{"compound": "rhombohedral SbScSe2Te", "space_group": "R3m", "method": "PBE+D3(BJ)", "remark": "without LO-TO splitting", "maximum zone-center phonon frequency (no LO-TO splitting) [cm-1]": 257}
{"compound": "trigonal C2PbSn", "space_group": "P3m1", "method": "PBEsol", "lowest ω_opt(Γ) (< 0 if imaginary) [cm-1]": 53.29}
{"compound": "B20 iron monosilicide", "system": "at 4 GPa", "method": "HSE06", "remark": "doubtful: the step to a band edge, which was taken from another method's bands, may not hold here", "computed minimum direct band gap [eV]": 1.413, "measured": "FeSi (P213) at ambient pressure: smallest direct gap 0.08 eV (single crystal, 4.2 K, infrared reflectivity and THz spectroscopy)"}
{"compound": "trigonal magnesium germanium nitride", "space_group": "P3m1", "system": "biaxially strained by +3% in the (0001) plane", "method": "PBEsol", "strain perpendicular to the (0001) plane [%]": -1.498}
{"compound": "monoclinic lutetium tantalate", "space_group": "P2/c", "method": "PET-OMAD-S (machine-learned potential)", "volume per atom [Å³/atom]": 12.5, "measured": "volume 11.92 Å³/atom (diffraction)"}
{"compound": "tetragonal Co2Ni3Si10", "space_group": "I4/mmm", "system": "biaxially strained by -1.5% in the (001) plane", "method": "r2SCAN", "volume per atom [Å³/atom]": 12.5}
{"compound": "monoclinic ordered MgS0.25Se0.75", "space_group": "Pm", "method": "r2SCAN", "remark": "doubtful: it includes the strain energy of another functional's geometry", "formation enthalpy [eV atom⁻¹]": -1.52}
{"compound": "Sn3SeTe2", "space_group": "P-3m1", "system": "on the lattice of Pb3SeTe2", "method": "PBE", "mean nearest-neighbor separation [Å]": 3.203, "average Sn-site bond length (6 nearest neighbors) [Å]": 3.226}
{"compound": "monoclinic zirconium germanate", "space_group": "C2/m", "method": "PBEsol", "computed minimum direct band gap [eV]": 3.759}
{"compound": "monoclinic AlAs6Ga5", "space_group": "Cm", "method": "MACE-MPA-0+D3(BJ) (machine-learned potential)", "bulk modulus [GPa]": 77}
{"compound": "monoclinic copper diselenite", "space_group": "C2/c", "system": "biaxially strained by +0.75% in the (010) plane", "method": "rev-vdW-DF2", "remark": "not the ground state", "largest local magnetic moment (spin contribution) [Bohr magnetons]": 0.570, "E(ε) − E(0) [meV/atom]": 0.061, "average in-plane stress (tensile positive) [GPa]": 0.325, "measured": "CuSe2O5 (C2/c): ordered moment 0.52 μB (for Cu, at 6 K, by neutron diffraction, on a single crystal)"}
{"compound": "cubic gallium bismuthide", "space_group": "F-43m", "system": "in the GaSb lattice", "method": "PBEsol", "mean nearest-neighbor separation [Å]": 2.648, "average Bi-site bond length (4 nearest neighbors) [Å]": 2.648}
{"compound": "tetragonal CaHf2O6Pb", "space_group": "P4/mmm", "method": "MACE-MPA-0+D3(BJ) (machine-learned potential)", "remark": "without LO-TO splitting", "maximum zone-center phonon frequency (no LO-TO splitting) [cm-1]": 834}
{"compound": "marcasite ruthenium diphosphide", "method": "GW (G0W0 from PBE)", "computed minimum direct band gap [eV]": 1.511}
{"compound": "hexagonal GePb", "space_group": "P6_3mc", "method": "r2SCAN", "volume per atom [Å³/atom]": 31.8}
{"compound": "rock salt tin arsenide", "method": "SevenNet-0 (machine-learned potential)", "volume per atom [Å³/atom]": 24.7}